DFT results

compound & space group & case & measured & functional & remark & result \\
\hline
yttrium monotelluride (YTe) & #187 & in the unit cell of ZrTe & - & PBE & - & density of states within about 0.2 eV of the Fermi energy 1.219 states/eV per atom; average Fermi velocity 2.854 10⁵ m/s \\
rock-salt ScSe & Fm-3m & - & volume 20.09 Å³/atom (diffraction) & PBE & - & volume per atom 20 Å³/atom \\
Ga$_{2}$AlPSb$_{2}$ & #119 & - & - & PET-OMat-S (machine-learned potential) & - & G$_{VRH}$ 32.66 GPa; VRH Young's modulus 81.14 GPa; elastic tensor component C$_{11}$ 103.6 GPa; elastic tensor component C$_{12}$ 19.06 GPa; elastic tensor component C$_{13}$ 36.08 GPa; elastic tensor component C$_{33}$ 82.53 GPa \\
RuIr & P-6m2 & - & - & PET-OMAD-S (machine-learned potential) & without LO-TO splitting & ω$_{max}$(Γ) 238 cm^-1 \\
c-boron nitride & - & +1.2% strain applied along the [110] axis & unstrained BN (F-43m): volume 5.91 Å³/atom (diffraction) & TPSS & - & volume per atom 6 Å³/atom \\
Cu & Fm-3m & +2.25% biaxial strain in the (001) plane, other dimensions held & unstrained Cu (Fm-3m): band gap 0 eV (a metal, no gap) & r2SCAN & - & theoretical E$_{gap}$ 0.0 eV \\
B19 TiPt & - & in the unit cell of MoPt & - & PBEsol & - & density of states within about 0.2 eV of the Fermi energy 0.989 states/eV per atom; average Fermi velocity 3.316 10⁵ m/s \\
Ni$_{3}$SnIn$_{2}$ & #187 & - & - & PBEsol & - & lowest zone-center optical phonon frequency (negative if imaginary) 78.48 cm^-1; 300 K lattice-scattering resistivity in the basal plane 25.03 uOhm cm; phonon resistivity ρ$_{ph}$ parallel to c at T = 300 K 4.355 uOhm cm; electron-phonon coupling strength λ 0.186; electron mean free path λ (300 K) 13.46 nm \\